DFT results

* NdBa2SbO6 [R-3, #148]: GGA-PBE net spin moment 0.30 μ_B/atom
* K6CoO4 [P63mc]: r²SCAN net spin moment 0.00 μ_B/atom
* Co3KCs2F9 [P6_3/mmc, #194]: PBE+U net spin moment 0.60 μ_B/atom
* hexagonal Mn3Ga [P63/mmc]: GGA-PBEsol (remark: not the ground state) net spin moment 0.87 μ_B/atom; vs measured: saturation moment per atom 0.015 μB (Ni3Sn type (D0_19), 0 K, from saturation magnetization)
* bcc Fe [Im-3m, #229]: GGA-PBEsol net spin moment 2.12 μ_B/atom; vs measured: saturation moment per atom 2.22 μB (ground state)
* murashkoite (FeP), ε_biax = -1% in the (001) plane: GGA-PBEsol (remark: not the ground state) net spin moment 0.17 μ_B/atom
* Pr [Fm-3m, #225]: LDA (VWN) net spin moment 1.71 μ_B/atom
* RbPCrO4 [Pna2_1, #33]: r²SCAN net spin moment 0.00 μ_B/atom
* PtCoMn2 [P4/mmm, #123]: r²SCAN net spin moment 2.28 μ_B/atom
* MnTaB4 [R3m, #160], ε_biax = -1% in the (0001) plane: GGA-PBEsol net spin moment 0.20 μ_B/atom
* Fe3Mo3ZrSi6 [Cmm2, #35], at p = 15 GPa: GGA-PBE (remark: not the ground state) net spin moment 0.43 μ_B/atom
* FeRh [Cmmm, #65]: GGA-PBEsol net spin moment 1.70 μ_B/atom; vs measured: FeRh (CsCl-type, Pm-3m): saturation moment per atom 1.85 μB (polycrystal, 52.0 at.% Rh; high-temperature ferromagnetic phase, extrapolated to 0 K, magnetization)
* MnFeNi6 [Cmmm]: DFT-LDA net spin moment 1.15 μ_B/atom
* AlRuLa2O6 [P4/mmm, #123]: GGA-PBE net spin moment 0.08 μ_B/atom
* TiCrCN [R3m, #160], ε_biax = -3% in the (0001) plane: GGA-PBEsol (remark: doubtful) net spin moment 0.16 μ_B/atom
* Ni3Fe3P2 [C2, #5]: GGA-PBE net spin moment 0.80 μ_B/atom
* SnCoNa2O4 [C2/m, #12], (001)-plane biaxial strain: +2%, cell clamped out of plane: r²SCAN net spin moment 0.38 μ_B/atom
* FeCoPdNi [Pmmm]: BLYP net spin moment 1.35 μ_B/atom; vs measured: Fe0.25Co0.25Ni0.25Pd0.25 (alloy, Fm-3m): saturation moment per atom 1.478 μB (magnetization isotherm at 50 K)
* Bi2NiSiO6 [R3, #146]: PBEsol0 net spin moment 0.20 μ_B/atom
* FeMn2CGa [P4/mmm, #123]: DFT-LDA net spin moment 0.64 μ_B/atom
* Ru2Y2O7 pyrochlore: GGA-PBEsol net spin moment 0.06 μ_B/atom
* Bi2TiCoO6 [Fm-3m]: DFT-LDA net spin moment 0.05 μ_B/atom
* ilmenite-type MnZnO3: r²SCAN net spin moment 0.60 μ_B/atom
* Fe4SnSi3 [R3], +0.5% uniaxial strain along [0001]: GGA-PBE net spin moment 0.51 μ_B/atom